{"compound": "Rb₄Li₃CuSe₂S₂", "space_group": "P4̄m2, #115", "method": "rev-vdW-DF2", "density [g/cm³]": 3.71, "energy above competing phases [meV/atom]": 37}
{"compound": "SrO", "space_group": "P6₃/mmc, #194", "method": "a calculation of effective masses (r²SCAN on HSE06's structure, without spin-orbit coupling)", "density-of-states mass of the electrons [mₑ]": 1.38, "density-of-states mass of the holes [mₑ]": 4.89, "mean hole mass [mₑ]": 4.36, "electrons' least distance to the next band, among the states near their edge [eV]": 0.00, "electron mass in the lightest direction [mₑ]": 0.58, "electron mass in the heaviest direction [mₑ]": 0.71, "experiment": "SrO (Fm-3m): electron mass = 0.77 m_e (polaron, Hall mobility)"}
{"compound": "Rb₂ThO₃", "space_group": "C2/m, #12", "method": "r²SCAN+rVV10", "volume [Å³ per atom]": 20}
{"compound": "Ba₂BiO₂(PO₄)", "space_group": "Cmc2₁, #36", "method": "DFT-r2SCAN", "formation energy [eV per atom]": -2.6}
{"compound": "MnAl₂", "space_group": "C2/c, #15", "method": "DFT-r2SCAN", "volume [Å³ per atom]": 14}
{"compound": "Y2C electride", "space_group": "R-3m", "method": "r²SCAN+rVV10", "volume [Å³ per atom]": 23, "experiment": "volume = 22.71 Å³/atom (diffraction)"}
{"compound": "LiAg4F5", "space_group": "I4", "method": "DFT-r2SCAN", "net magnetic moment [μB per atom]": 0.0}
{"compound": "Nd2MoTe4O14", "space_group": "P-1", "method": "DFT-r2SCAN", "shear modulus [GPa]": 22, "Young's modulus [GPa]": 57}
{"compound": "NiVO₄", "space_group": "P1̄, #2", "method": "r²SCAN+U", "formation energy [eV per atom]": -1.7}
{"compound": "NaAgBeSiS₄", "space_group": "I4̄, #82", "system": "P substitutional on S (P_S)", "method": "the study of a defect (r²SCAN, against HSE06's band edges)", "defect's formation energy in mid-gap, under the growth that favours it [eV]": 1.66}
{"compound": "Pr₂VO₄(AsO₄)", "space_group": "I4̄m2, #119", "method": "DFT-HSE06", "remark": "4f levels left out", "calculated least direct gap [eV]": 5.09, "calculated band gap with spin-orbit coupling [eV]": 5.09}
{"compound": "Zn₃O₂(CO₃)", "space_group": "P6̄2m, #189", "system": "non-spin-polarized", "method": "r²SCAN+rVV10", "formation energy [eV per atom]": -1.4}